Relaxed structures from a DFT study of Cd on As's site in As2Se3 (P21/c)

They can include metastable forms and reference structures, such as a clean host or a free molecule. Learned potentials proposed many of the starting structures, and made any amorphous part.

A periodic cell (As23CdSe36, charge +1), relaxed in HSE06 with forces of up to 0.11 eV/Å left:
60
Lattice="0 9.9959 0 0.1042 0 12.0943 12.9675 0 0.0064" pbc="T T T"
As 0.836 3.617 0.095
As 12.534 6.779 0.137
As 3.872 6.853 0.121
As 8.196 6.78 0.162
Se 0.128 8.872 1.113
Se 8.869 8.815 1.19
Se 4.551 8.88 1.174
Se 2.07 2.105 1.505
Se 6.21 2.13 1.538
Se 10.418 2.059 1.574
Se 11.025 5.935 1.834
Se 6.644 5.967 1.835
Se 2.373 6.054 1.844
As 10.439 8.023 2.837
As 6.085 8.069 2.842
As 1.704 8.158 2.795
As 0.581 3.025 3.206
As 4.77 3.122 3.247
As 9.004 3.078 3.265
Se 0.06 0.856 4.029
Se 8.291 0.949 4.122
Se 4.226 0.996 4.224
Se 9.069 6.951 4.535
Se 0.394 7.055 4.524
Se 4.67 7.079 4.553
Se 10.689 3.618 4.88
Se 2.046 3.812 4.936
Se 6.299 3.86 4.951
As 11.284 1.442 5.615
As 6.874 1.747 5.88
As 2.684 1.754 5.94
As 10.539 8.019 6.139
As 1.734 8.223 6.198
As 6.052 8.267 6.161
Se 2.468 6.192 7.205
Se 6.762 6.257 7.238
Se 11.054 5.995 7.263
Se 8.317 2.935 7.529
Se 12.396 2.19 7.557
Se 4.076 2.952 7.567
Se 8.925 9.023 7.719
Se 0.175 8.889 7.924
Se 4.564 9.106 7.873
Cd 10.301 1.288 8.753
As 12.644 6.772 8.908
As 3.985 7.012 8.886
As 8.319 6.997 8.92
As 6.872 2.021 9.272
As 2.731 2.059 9.362
Se 6.452 4.134 10.268
Se 2.332 4.222 10.313
Se 11.058 3.795 10.509
Se 11.237 7.857 10.573
Se 2.576 8.013 10.59
Se 6.936 7.993 10.626
Se 8.577 1.197 10.867
Se 4.327 1.276 10.986
Se 12.528 2.039 11.021
As 9.248 3.22 12.031
As 4.945 3.334 12.014

A periodic cell (As23CdSe36, net moment 1 μB), relaxed in HSE06:
60
Lattice="0 9.9959 0 0.1042 0 12.0943 12.9675 0 0.0064" pbc="T T T"
As 12.281 6.823 0.114
As 3.721 6.741 0.164
As 8.067 6.797 0.155
Se 4.362 8.781 1.201
Se 8.657 8.854 1.191
Se 12.886 8.874 1.229
Se 2.081 2.023 1.519
Se 6.276 2.026 1.459
Se 10.627 2.057 1.507
Se 2.119 5.975 1.817
Se 10.79 6.017 1.846
Se 6.548 5.952 1.853
As 1.567 8.078 2.826
As 5.93 8.032 2.866
As 10.218 8.108 2.87
As 0.652 3.024 3.187
As 4.88 3.025 3.189
As 9.206 3.011 3.211
Se 0.046 0.911 4.129
Se 4.336 0.927 4.211
Se 8.568 0.908 4.18
Se 4.56 7.02 4.594
Se 8.865 7.045 4.59
Se 0.22 7.055 4.569
Se 2.221 3.798 4.84
Se 6.457 3.803 4.836
Se 10.762 3.732 4.878
As 11.462 1.667 5.848
As 2.784 1.751 5.899
As 7.078 1.755 5.875
As 1.614 8.204 6.206
As 5.951 8.2 6.206
As 10.264 8.221 6.194
Se 2.215 6.156 7.262
Se 6.632 6.178 7.262
Se 10.895 6.185 7.253
Se 12.856 2.799 7.389
Se 8.516 2.962 7.446
Se 4.188 2.922 7.512
Se 4.418 9.009 7.9
Se 0.088 9.062 7.889
Se 8.737 9.078 7.881
As 3.813 6.912 8.892
As 8.185 6.985 8.922
As 12.425 6.988 8.924
As 2.826 1.908 9.245
As 7.233 1.971 9.22
Cd 11.347 2.185 9.404
Se 2.186 3.99 10.251
Se 6.618 4.031 10.266
Se 10.876 4.465 10.64
Se 2.466 7.929 10.628
Se 6.768 7.961 10.631
Se 11.062 8.093 10.608
Se 9.063 1.324 10.703
Se 0.294 0.992 10.882
Se 4.414 1.172 10.89
As 5.032 3.216 11.925
As 0.732 3.079 11.972
As 9.354 3.339 12.043

A periodic cell (As23CdSe36, charge -1), relaxed in HSE06:
60
Lattice="0 9.9959 0 0.1042 0 12.0943 12.9675 0 0.0064" pbc="T T T"
As 3.769 6.722 0.176
As 12.343 6.748 0.152
As 8.126 6.806 0.161
Se 0.111 8.774 1.207
Se 4.383 8.78 1.199
Se 8.736 8.867 1.181
Se 6.213 1.997 1.447
Se 2.048 2.044 1.496
Se 10.576 2.058 1.499
Se 2.237 5.884 1.854
Se 6.605 5.974 1.861
Se 10.81 5.994 1.867
As 1.634 7.978 2.872
As 5.969 8.058 2.857
As 10.298 8.113 2.855
As 0.647 3.043 3.167
As 4.81 3.001 3.179
As 9.127 3.024 3.165
Se 8.494 0.924 4.149
Se 12.975 0.935 4.101
Se 4.284 0.906 4.209
Se 0.249 6.989 4.599
Se 4.624 7.024 4.591
Se 8.921 7.091 4.579
Se 10.679 3.749 4.836
Se 2.235 3.799 4.818
Se 6.374 3.806 4.833
As 11.428 1.706 5.812
As 2.732 1.753 5.902
As 7.017 1.76 5.858
As 1.647 8.171 6.202
As 5.993 8.213 6.214
As 10.326 8.237 6.203
Se 12.813 2.874 7.315
Se 2.287 6.141 7.27
Se 6.697 6.191 7.256
Se 10.926 6.191 7.259
Se 8.46 2.945 7.438
Se 4.117 2.901 7.536
Se 0.151 9.026 7.899
Se 4.459 8.999 7.913
Se 8.787 9.087 7.884
As 3.867 6.898 8.914
As 8.245 6.991 8.928
As 12.48 6.957 8.937
As 7.183 1.945 9.212
As 2.684 1.916 9.253
Cd 11.397 2.246 9.381
Se 2.152 4.018 10.245
Se 6.546 4 10.256
Se 10.75 4.497 10.607
Se 2.497 7.905 10.642
Se 6.819 7.961 10.636
Se 11.164 8.067 10.645
Se 9.033 1.313 10.661
Se 4.296 1.155 10.885
Se 0.097 1.062 10.99
As 4.958 3.186 11.915
As 0.657 3.105 11.966
As 9.293 3.314 12.015

A periodic cell (As23CdSe36, net moment 1 μB), relaxed in HSE06:
60
Lattice="0 9.9959 0 0.1042 0 12.0943 12.9675 0 0.0064" pbc="T T T"
As 3.77 6.723 0.189
As 8.058 6.798 0.186
As 12.503 6.637 0.289
Se 0.139 8.754 1.198
Se 4.374 8.796 1.186
Se 8.752 8.856 1.163
Se 6.215 1.978 1.431
Se 2.018 2.009 1.508
Se 10.574 2.135 1.477
Se 2.272 5.91 1.917
Se 6.556 5.972 1.891
Se 10.877 5.952 1.945
As 10.311 8.104 2.846
As 1.672 8.023 2.899
As 5.947 8.078 2.862
As 4.818 2.996 3.162
As 9.114 3.047 3.179
As 0.633 3.053 3.183
Se 8.524 0.929 4.147
Se 12.951 0.955 4.124
Se 4.285 0.902 4.201
Se 0.273 7.032 4.616
Se 4.588 7.052 4.59
Se 8.941 7.115 4.593
Se 2.244 3.804 4.809
Se 6.37 3.802 4.821
Se 10.669 3.771 4.839
As 11.419 1.744 5.837
As 7.016 1.755 5.84
As 2.75 1.76 5.898
As 1.665 8.211 6.228
As 5.963 8.243 6.21
As 10.342 8.257 6.226
Se 2.338 6.158 7.239
Se 6.663 6.21 7.233
Se 10.956 6.179 7.231
Se 12.822 2.976 7.292
Se 8.434 2.964 7.424
Se 4.141 2.902 7.534
Se 4.452 9.011 7.939
Se 8.779 9.101 7.889
Se 0.167 8.997 7.968
As 12.608 6.837 8.858
As 3.88 6.898 8.929
As 8.194 7.01 8.913
As 2.699 1.899 9.229
As 7.172 1.968 9.208
Cd 11.453 2.266 9.348
Se 2.146 3.985 10.253
Se 6.525 4.013 10.258
Se 10.524 4.553 10.472
Se 9.085 1.402 10.622
Se 6.797 7.982 10.646
Se 11.189 7.684 10.671
Se 2.472 7.878 10.65
Se 4.298 1.141 10.873
Se 13.045 1.034 10.965
As 4.946 3.169 11.916
As 0.662 3.059 11.969
As 9.214 3.35 12.058

A periodic cell (As23CdSe36, charge +3), relaxed in DD-RSH-CAM:
60
Lattice="0 9.9959 0 0.1042 0 12.0943 12.9675 0 0.0064" pbc="T T T"
As 8.15 6.766 0.139
As 3.818 6.873 0.096
As 12.691 6.778 0.224
Se 4.477 8.903 1.143
Se 8.866 8.786 1.17
Se 0.13 8.905 1.156
Se 10.585 2.155 1.412
Se 6.2 2.149 1.496
Se 1.947 2.16 1.53
Se 11.105 5.934 1.839
Se 6.584 5.997 1.81
Se 2.273 6.079 1.81
As 10.465 8.027 2.799
As 6.004 8.097 2.813
As 1.736 8.188 2.823
As 9.196 3.224 3.087
As 0.454 3.112 3.211
As 4.833 3.151 3.222
Se 12.73 0.939 4.023
Se 4.239 1.032 4.176
Se 8.864 1.053 4.232
Se 9.1 6.966 4.514
Se 0.389 7.108 4.537
Se 4.591 7.077 4.502
Se 6.525 3.853 4.812
Se 1.958 3.816 4.943
Se 10.698 3.857 4.866
As 10.97 1.565 5.518
As 2.773 1.806 5.927
As 7.063 1.84 5.894
As 10.567 8.054 6.094
As 1.766 8.31 6.148
As 5.972 8.252 6.117
Se 11.187 6.082 7.241
Se 6.614 6.211 7.175
Se 2.397 6.268 7.193
Se 4.205 3.038 7.477
Se 8.423 2.938 7.556
Se 8.842 8.935 7.665
Se 4.523 9.134 7.842
Se 0.209 9.077 7.877
As 8.2 6.892 8.827
As 12.79 6.926 8.842
As 3.943 7.051 8.877
As 6.901 2.013 9.214
As 2.82 2.093 9.233
Se 11.884 2.164 9.199
Cd 10.316 0.011 9.645
Se 10.797 4.011 10.132
Se 6.467 4.132 10.215
Se 2.283 4.213 10.229
Se 11.216 7.667 10.577
Se 6.931 7.985 10.575
Se 2.544 8.078 10.579
Se 4.321 1.293 10.926
Se 8.395 1.231 11.028
Se 0.199 1.35 11.033
As 9.287 3.286 11.884
As 0.806 3.448 11.98
As 4.952 3.357 11.951

A periodic cell (As23CdSe36, charge +2, net moment 1 μB), relaxed in DD-RSH-CAM with forces of up to 0.12 eV/Å left:
60
Lattice="0 9.9959 0 0.1042 0 12.0943 12.9675 0 0.0064" pbc="T T T"
As 0.79 3.603 0.073
As 12.561 6.808 0.12
As 3.896 6.866 0.118
As 8.213 6.785 0.173
Se 0.147 8.896 1.095
Se 8.896 8.82 1.198
Se 4.567 8.891 1.175
Se 2.075 2.157 1.509
Se 6.196 2.197 1.547
Se 10.392 2.089 1.585
Se 11.074 5.953 1.826
Se 2.369 6.064 1.817
Se 6.662 5.986 1.85
As 10.491 8.042 2.819
As 6.093 8.088 2.849
As 1.74 8.176 2.76
As 0.572 3.049 3.212
As 9.018 3.094 3.323
As 4.762 3.184 3.258
Se 0.115 0.827 3.942
Se 8.238 0.967 4.102
Se 4.224 1.042 4.208
Se 9.131 6.971 4.535
Se 0.426 7.095 4.514
Se 4.674 7.089 4.553
Se 10.73 3.487 4.99
Se 1.996 3.844 4.969
Se 6.296 3.894 4.968
As 11.241 1.212 5.433
As 2.721 1.801 5.946
As 6.829 1.764 5.879
As 1.828 8.244 6.129
As 10.561 8.015 6.159
As 6.07 8.265 6.158
Se 2.475 6.232 7.215
Se 6.743 6.246 7.243
Se 11.126 6.008 7.291
Se 12.377 1.659 7.487
Se 8.275 2.933 7.555
Se 4.086 3.018 7.575
Se 8.911 8.971 7.714
Se 4.59 9.129 7.865
Se 0.35 8.956 7.956
Cd 10.116 1.267 8.799
As 12.633 6.846 8.948
As 4.016 7.043 8.89
As 8.303 6.955 8.929
As 6.778 2.047 9.299
As 2.742 2.091 9.359
Se 2.276 4.243 10.3
Se 6.413 4.179 10.268
Se 11.041 3.625 10.423
Se 11.224 7.915 10.589
Se 2.614 8.043 10.593
Se 6.947 7.987 10.63
Se 8.424 1.187 10.947
Se 4.305 1.318 11.014
Se 12.537 1.942 11.051
As 9.216 3.215 12.017
As 4.916 3.394 12.026

A periodic cell (As23CdSe36, charge +1), relaxed in DD-RSH-CAM with forces of up to 0.10 eV/Å left:
60
Lattice="0 9.9959 0 0.1042 0 12.0943 12.9675 0 0.0064" pbc="T T T"
As 0.838 3.619 0.095
As 12.534 6.781 0.138
As 3.873 6.856 0.122
As 8.196 6.782 0.163
Se 0.127 8.873 1.115
Se 8.868 8.816 1.193
Se 4.55 8.881 1.175
Se 2.07 2.103 1.502
Se 6.209 2.128 1.539
Se 10.416 2.059 1.572
Se 11.027 5.936 1.833
Se 6.644 5.968 1.836
Se 2.373 6.056 1.843
As 10.438 8.022 2.837
As 6.083 8.069 2.843
As 1.703 8.158 2.795
As 0.582 3.025 3.204
As 4.77 3.123 3.246
As 9.005 3.078 3.266
Se 0.058 0.858 4.025
Se 8.292 0.95 4.123
Se 4.225 0.998 4.223
Se 9.071 6.947 4.534
Se 0.396 7.053 4.525
Se 4.67 7.077 4.553
Se 10.692 3.622 4.877
Se 2.046 3.814 4.932
Se 6.299 3.86 4.95
As 11.292 1.45 5.618
As 6.874 1.749 5.88
As 2.68 1.756 5.938
As 10.538 8.014 6.139
As 1.733 8.221 6.199
As 6.052 8.264 6.161
Se 2.468 6.191 7.207
Se 6.759 6.255 7.239
Se 11.055 5.992 7.264
Se 12.416 2.197 7.549
Se 8.317 2.935 7.53
Se 4.072 2.953 7.565
Se 8.924 9.016 7.717
Se 0.174 8.887 7.924
Se 4.565 9.104 7.873
Cd 10.308 1.281 8.759
As 12.643 6.77 8.908
As 3.984 7.012 8.886
As 8.317 6.992 8.92
As 6.87 2.023 9.272
As 2.732 2.06 9.363
Se 6.449 4.135 10.268
Se 2.335 4.222 10.314
Se 11.055 3.786 10.508
Se 11.237 7.857 10.573
Se 2.577 8.015 10.59
Se 6.938 7.994 10.626
Se 8.561 1.197 10.878
Se 4.327 1.275 10.985
Se 12.53 2.042 11.023
As 9.243 3.219 12.033
As 4.945 3.333 12.014

A periodic cell (As23CdSe36, net moment 1 μB), relaxed in DD-RSH-CAM with forces of up to 0.10 eV/Å left:
60
Lattice="0 9.9959 0 0.1042 0 12.0943 12.9675 0 0.0064" pbc="T T T"
As 12.281 6.822 0.114
As 3.721 6.742 0.164
As 8.067 6.799 0.156
Se 4.361 8.781 1.203
Se 8.656 8.854 1.195
Se 12.884 8.87 1.235
Se 2.084 2.023 1.518
Se 6.275 2.025 1.458
Se 10.624 2.056 1.505
Se 2.119 5.977 1.817
Se 10.788 6.02 1.846
Se 6.547 5.955 1.853
As 1.564 8.076 2.83
As 5.928 8.033 2.867
As 10.217 8.108 2.872
As 0.656 3.026 3.184
As 4.881 3.026 3.188
As 9.204 3.011 3.208
Se 0.048 0.916 4.127
Se 4.338 0.929 4.211
Se 8.568 0.909 4.18
Se 4.561 7.018 4.595
Se 8.866 7.044 4.591
Se 0.22 7.051 4.572
Se 2.226 3.799 4.835
Se 6.459 3.804 4.834
Se 10.759 3.734 4.872
As 11.467 1.673 5.845
As 2.785 1.754 5.898
As 7.079 1.756 5.875
As 1.613 8.201 6.209
As 5.951 8.198 6.208
As 10.263 8.219 6.196
Se 2.214 6.154 7.264
Se 6.632 6.176 7.264
Se 10.895 6.183 7.254
Se 12.862 2.812 7.375
Se 8.514 2.964 7.446
Se 4.188 2.923 7.511
Se 4.417 9.008 7.9
Se 0.088 9.062 7.891
Se 8.737 9.079 7.881
As 3.812 6.912 8.893
As 8.184 6.985 8.922
As 12.423 6.988 8.924
As 2.827 1.909 9.245
As 7.23 1.973 9.219
Cd 11.339 2.17 9.395
Se 2.189 3.99 10.251
Se 6.616 4.032 10.265
Se 10.879 4.463 10.642
Se 2.468 7.931 10.629
Se 6.77 7.962 10.632
Se 11.063 8.093 10.609
Se 9.046 1.321 10.715
Se 0.305 0.99 10.882
Se 4.415 1.171 10.888
As 5.031 3.214 11.924
As 0.734 3.076 11.97
As 9.353 3.341 12.041

A periodic cell (As23CdSe36, charge -1), relaxed in DD-RSH-CAM:
60
Lattice="0 9.9959 0 0.1042 0 12.0943 12.9675 0 0.0064" pbc="T T T"
As 3.77 6.724 0.178
As 8.126 6.808 0.163
As 12.343 6.75 0.154
Se 0.111 8.775 1.209
Se 4.382 8.782 1.201
Se 8.735 8.868 1.185
Se 6.213 1.996 1.446
Se 2.049 2.042 1.496
Se 10.573 2.057 1.498
Se 2.238 5.885 1.855
Se 6.604 5.976 1.861
Se 10.81 5.996 1.869
As 1.632 7.978 2.872
As 5.966 8.058 2.858
As 10.299 8.115 2.857
As 0.65 3.044 3.166
As 4.812 3.003 3.178
As 9.127 3.024 3.164
Se 12.975 0.938 4.099
Se 4.286 0.909 4.21
Se 8.495 0.926 4.15
Se 0.25 6.987 4.6
Se 4.624 7.023 4.592
Se 8.922 7.089 4.579
Se 2.239 3.801 4.815
Se 6.375 3.807 4.832
Se 10.678 3.751 4.832
As 11.433 1.713 5.811
As 2.733 1.756 5.902
As 7.017 1.762 5.857
As 1.647 8.169 6.202
As 5.993 8.212 6.215
As 10.326 8.234 6.203
Se 12.819 2.885 7.307
Se 2.287 6.139 7.272
Se 6.698 6.191 7.257
Se 10.926 6.19 7.26
Se 8.459 2.948 7.439
Se 4.116 2.903 7.536
Se 0.151 9.023 7.899
Se 4.46 8.996 7.914
Se 8.787 9.085 7.883
As 3.866 6.897 8.916
As 8.244 6.991 8.929
As 12.479 6.956 8.938
As 7.181 1.945 9.21
As 2.686 1.915 9.252
Cd 11.382 2.23 9.371
Se 2.151 4.016 10.244
Se 6.546 3.999 10.255
Se 10.753 4.494 10.609
Se 2.499 7.906 10.643
Se 6.82 7.963 10.636
Se 11.165 8.067 10.645
Se 9.017 1.308 10.673
Se 4.298 1.154 10.884
Se 0.104 1.058 10.988
As 4.959 3.184 11.914
As 0.657 3.1 11.964
As 9.292 3.314 12.014

A periodic cell (As23CdSe36, net moment 1 μB), relaxed in DD-RSH-CAM with forces of up to 0.10 eV/Å left:
60
Lattice="0 9.9959 0 0.1042 0 12.0943 12.9675 0 0.0064" pbc="T T T"
As 3.771 6.724 0.191
As 8.057 6.801 0.189
As 12.503 6.642 0.291
Se 0.139 8.758 1.2
Se 4.372 8.798 1.188
Se 8.751 8.859 1.165
Se 6.214 1.976 1.43
Se 2.017 2.008 1.506
Se 10.572 2.133 1.474
Se 2.272 5.911 1.918
Se 6.556 5.974 1.892
Se 10.879 5.953 1.946
As 10.31 8.104 2.846
As 1.67 8.022 2.9
As 5.945 8.079 2.862
As 4.82 2.998 3.161
As 9.114 3.047 3.176
As 0.637 3.054 3.181
Se 8.526 0.932 4.148
Se 12.952 0.957 4.122
Se 4.287 0.906 4.202
Se 0.274 7.031 4.617
Se 4.589 7.05 4.591
Se 8.942 7.113 4.594
Se 2.248 3.805 4.807
Se 6.373 3.803 4.82
Se 10.668 3.771 4.836
As 11.425 1.749 5.837
As 7.017 1.756 5.84
As 2.75 1.761 5.899
As 1.666 8.21 6.228
As 5.963 8.241 6.211
As 10.342 8.256 6.226
Se 2.336 6.158 7.242
Se 6.664 6.21 7.235
Se 10.956 6.179 7.232
Se 12.83 2.985 7.283
Se 8.434 2.965 7.426
Se 4.14 2.905 7.534
Se 4.452 9.007 7.939
Se 8.779 9.1 7.889
Se 0.169 8.996 7.968
As 12.606 6.838 8.86
As 3.879 6.896 8.932
As 8.194 7.01 8.914
As 2.702 1.897 9.227
As 7.168 1.97 9.208
Cd 11.439 2.253 9.338
Se 2.146 3.982 10.252
Se 6.522 4.014 10.257
Se 10.523 4.552 10.476
Se 9.067 1.393 10.634
Se 6.798 7.983 10.647
Se 11.191 7.69 10.673
Se 2.473 7.879 10.652
Se 4.298 1.139 10.871
Se 13.055 1.028 10.959
As 4.947 3.166 11.915
As 0.662 3.053 11.966
As 9.21 3.35 12.057
